Simulation summary

r²SCAN+rVV10 gives chalcopyrite-type BeSiP2 a shear modulus G of 76 GPa and an elastic modulus (E) of 183 GPa. r2SCAN gives Y3AlC in Pm-3m a shear modulus G of 70 GPa and an elastic modulus (E) of 164 GPa. r²SCAN+rVV10 gives molybdenum(III) oxide in R-3c, rhombohedral a shear modulus G of 172 GPa and an elastic modulus (E) of 434 GPa. r²SCAN+rVV10 predicts that MgGa2Se2S2 in R-3m, rhombohedral has a shear modulus G of 22 GPa and an elastic modulus (E) of 56 GPa. r2SCAN predicts that Sc3GeN2 in P63/mmc, hexagonal has a shear modulus G of 109 GPa and an elastic modulus (E) of 263 GPa. r2SCAN predicts that LiTiPd6 in Fm-3m, cubic has a shear modulus G of 61 GPa and an elastic modulus (E) of 164 GPa. r2SCAN gives AgGaSiO4 in R3c, rhombohedral a shear modulus G of 21 GPa and an elastic modulus (E) of 56 GPa. r2SCAN gives Li2ThN2 in P-3m1 a shear modulus G of 65 GPa and an elastic modulus (E) of 165 GPa. PBEsol gives beta-NaFeO2-type magnesium silicon nitride a shear modulus G of 104 GPa and an elastic modulus (E) of 260 GPa. In experiments on MgSiN2 (Pna21), the shear modulus is 113 GPa (powder) and the Young's modulus is 281 GPa (ceramic). r²SCAN+D4 predicts that aluminum arsenite in R-3, rhombohedral has a shear modulus G of 37 GPa and an elastic modulus (E) of 90 GPa. r2SCAN predicts that Hf3Zr2Si4 in P41212, tetragonal has a shear modulus G of 96 GPa and an elastic modulus (E) of 237 GPa. r²SCAN+rVV10 gives CuGeON in Pmc21, orthorhombic a shear modulus G of 48 GPa and an elastic modulus (E) of 119 GPa.